Computed values

We ran HISS on wolframite-type ScNbO4 [P2/c] (+2% uniaxial strain along [001], other dimensions held) and found that its theoretical band gap is 5.97 eV. In experiments on ScNbO4 (P2/c), the optical gap is 4.8 eV (from a fit with excitons, not a Tauc plot, at room temperature, by diffuse reflectance, on a powder).

We ran HSE06 on Nb₃VFe₄Sb₄ [P4̄3m, #215] and found that its theoretical band gap is 1.22 eV.

When ordered AlP₀.₂₅As₀.₇₅ [C2/m, #12] is calculated with BEEF-vdW, the theoretical band gap is 0.00 eV.

When PtTe [Cmcm, #63] is calculated with HISS+SOC, the theoretical band gap is 0.00 eV. As measured, PtTe (R-3m) has a band gap of 0 eV (a metal, no gap).

We ran HSE06 on SrGaInS₄ [P4/nbm, #125] and found that its theoretical band gap is 3.38 eV.

We ran HSE06 on Ba₂CuO₂I [R3̄m, #166] and found that its theoretical band gap is 3.77 eV.

We ran HSE06 on Ca₂OBrI [C2/m, #12] and found that its theoretical band gap is 5.07 eV.

When PbHgS2 [P21/m] (on the lattice of PbSnS2) is calculated with r²SCAN+rVV10, the theoretical band gap is 0.60 eV.

When HfPtNiGa [F4̄3m, #216] is calculated with SOGGA, the theoretical band gap is 0.00 eV.

We ran PBE0-1/3 on Pb₂TeBr₂ [C2/m, #12] and found that its theoretical band gap is 3.18 eV.

When ordered Hg₀.₅Zn₀.₅Se₀.₇₅Te₀.₂₅ [Pm, #6] is calculated with B1WC, the theoretical band gap is 0.71 eV.

We ran rSCAN on Ba₂NiCu [R3m, #160] and found that its theoretical band gap is 0.00 eV.

When CsGeTlCl₆ [P312, #149] is calculated with evGW@r²SCAN, the theoretical band gap is 4.16 eV.

When TaNiRhZn [I4̄m2, #119] (on the lattice of TaIrRhZn) is calculated with HSE06, the theoretical band gap is 0.00 eV.

When SrHfN2 [P4/nmm] is calculated with AM05, the theoretical band gap is 1.40 eV.

When Zr6Ti4CuAg [I4/mmm] is calculated with PBEsol, the theoretical band gap is 0.00 eV.